Crystal	Symmetry	Case	Method	Remark	Result	experiment
FeSi-type CrSi	-	biaxial ε$_{∥}$ = +1%, (001) plane	PBEsol	-	density ρ 5.549 g/cc; average nearest-neighbor distance ⟨d$_{NN}$⟩ 2.300 Å; shortest Cr–neighbor distance in the first coordination shell 2.300 Å; distance from Cr to its farthest first-shell neighbor 2.822 Å; strain along the (001) plane normal -0.597 %	unstrained CrSi (P213): density 5.43 g/cm³ (pycnometry)
ZrMoN$_{2}$	P-3m1	-	PET-MAD-S 1.6 (machine-learned potential)	-	frequency of the lowest Γ-point optical mode (negative values denote imaginary frequencies) 159.7 cm-1	-
SnHfO$_{4}$	I4$_{1}$md	-	PBE	without LO-TO splitting	maximum zone-center phonon frequency (no LO-TO splitting) 753 cm-1	-
Sn$_{8}$C$_{7}$Ge	P3m1	-	rev-vdW-DF2	-	E$_{f}$ 0.76 eV per atom	-
Al$_{2}$PAs	R3m	-	PET-OMat-S (machine-learned potential)	-	elastic stiffness c44 37.81 GPa; ν (Hill average) 0.257; empirically predicted hardness H$_{V}$ 6.449 GPa; polycrystalline longitudinal sound velocity 6.605 km/s; aggregate shear-wave velocity V$_{S}$ 3.777 km/s; Debye temperature from elastic constants 444.8 K	-
HfZrS$_{3}$Se	P3m1	+3.6% (0001) biaxial strain, out-of-plane dimension fixed	PBE+D3(BJ)	-	calculated E$_{g}$ (direct) 1.303 eV	-
SnSi$_{4}$	R3m	+1.5% (0001) biaxial strain, out-of-plane dimension fixed	PBEsol	-	average nearest-neighbor distance ⟨d$_{NN}$⟩ 2.410 Å; shortest Sn–neighbor distance in the first coordination shell 2.535 Å; distance from Sn to its farthest first-shell neighbor 2.607 Å	-
ZnTe	F-43m	-0.75% biaxial strain in the (001) plane	HSE06	-	calculated E$_{g}$ (direct) 1.987 eV	unstrained ZnTe (F-43m): band gap 2.2 eV (approximate)
rutile GeO2	P42/mnm	-	rigid-ion Morse (force field)	-	average volume per atom 9.4 Å3/atom	volume 9.23 Å³/atom (diffraction)
ScGe$_{2}$SbTe$_{5}$	P3m1	biaxial ε$_{∥}$ = +1%, (0001) plane	rev-vdW-DF2	-	strain energy per atom 1.488 meV atom⁻¹; average of the two in-plane principal stresses (tension taken as positive) 0.817 GPa	-
Ba$_{3}$Ca	Fm-3m	-	PET-OMAD-S (machine-learned potential)	-	total energy with respect to the P63/mmc structure -2.50 meV atom⁻¹	-
BeZnO$_{2}$	P3m1	biaxial ε$_{∥}$ = -0.75%, (0001) plane	PBE0@PBE	-	calculated E$_{gap}$ 4.66 eV	-
SnBiGaTe$_{4}$	R3m	in the unit cell of SnBiSbTe$_{4}$	rev-vdW-DF2	-	calculated E$_{gap}$ 0.00 eV	-
Al$_{2}$SnO$_{5}$	Cmcm	-	MACE-MPA-0 (machine-learned potential)	without LO-TO splitting	maximum zone-center phonon frequency (no LO-TO splitting) 819 cm-1	-
MgAl$_{3}$	Cmmm	biaxial ε$_{∥}$ = -1.5%, (001) plane	PBEsol	-	average volume per atom 17.2 Å3/atom	-
MoO$_{3}$	-	free-standing 2D crystal, +1% in-plane biaxial strain	PET-OMat-S (machine-learned potential)	-	strain energy per atom 1.605 meV atom⁻¹; avg. in-plane σ$_{2D}$ (tension > 0) 1.368 N/m	-